| Crystal | Symmetry | System | measured | Theory | Volume [Å^3/atom] |
|---|---|---|---|---|---|
| B1 InAs | - | - | InAs (F-43m): volume 27.79 Å³/atom (diffraction) | HSE06 | 22.8 |
| AlB₂N₃ | I-4m2 | external pressure of 3 GPa | - | MACE-MPA-0 (machine-learned potential) | 7.3 |
| HfCd | P4/nmm | - | - | r2SCAN+SOC | 21.3 |
| Rb₂PoI₆ | I4/m | - | - | PBEsol | 43.0 |
| CSi₃ | P-6m2 | - | - | LDA | 14.2 |
| IrNiCu₂ | Pmm2 | - | - | LDA | 11.7 |
| Pd₄SiGe | Imma | - | - | PET-OMat-S (machine-learned potential) | 15.4 |
| 4H-Ag | P63/mmc | -1.2% uniaxial strain along [11-20] | unstrained Ag (P63/mmc): volume 18.04 Å³/atom (diffraction) | HISS | 17.7 |